Calculated properties

With HSE06, as a correction to r2SCAN+rVV10, we obtain for the ordered Cd0.2Zn0.8O(1110) surface (I-4m2, #119) an ionisation energy (IE) of the most stable crystal face calculated with HSE06 of 6.74 eV and a HSE06 electron affinity of 4.81 eV. With r2SCAN, we obtain for the Be2GeSiN4(112) surface (I-4, #82) (remark: may be polar) a surface energy per unit area of 3.1 J/m^2. Calculations on LiCu3 (I4/mmm, #139) with PBEsol yield a volume per atom of 11 Å³/atom. Calculations on Ba2Pt4Ge5 (Cmcm, #63) with r2SCAN yield a theoretical density of 9.90 g/cm^3, a decomposition energy (negative if stable) of 24 meV/atom, an E_coh of 4.95 eV/atom and a density of states at the Fermi level of 0.39 per eV per atom. With HSE06, we obtain for In2Cr3O8 (C2/m) a calculated direct band gap of 0.87 eV. Calculations on ytterbium aluminum garnet (Ia-3d, #230) with r2SCAN yield a calculated band gap of 1.1 eV. Calculations on the CsNd2Ag3Te5(021) surface (Cmcm, #63) with r2SCAN+rVV10 yield a surface energy per unit area of 0.4 J/m^2. With r2SCAN, we obtain for RuCu2Zn5 (I4/mmm, #139) a theoretical density of 8.91 g/cm^3, a decomposition energy (negative if stable) of 6 meV/atom, an E_coh of 2.81 eV/atom and a density of states at the Fermi level of 0.31 per eV per atom. Calculations on 3R-copper aluminum oxide with HSE06 yield a calculated direct band gap of 3.97 eV. Calculations on CdIn4P4Se (R3m, #160) with G0W0 with spin-orbit coupling yield a calculated band gap of 1.3 eV. With r2SCAN, we obtain for eta-Nb4Ni2C a volume per atom of 14 Å³/atom. With PBEsol ΔSCF, scaled to measurement, we obtain for La3YO6 (R-3, #148) an estimated lowest 4f→5d absorption energy of Ce³⁺ of 3.23 eV.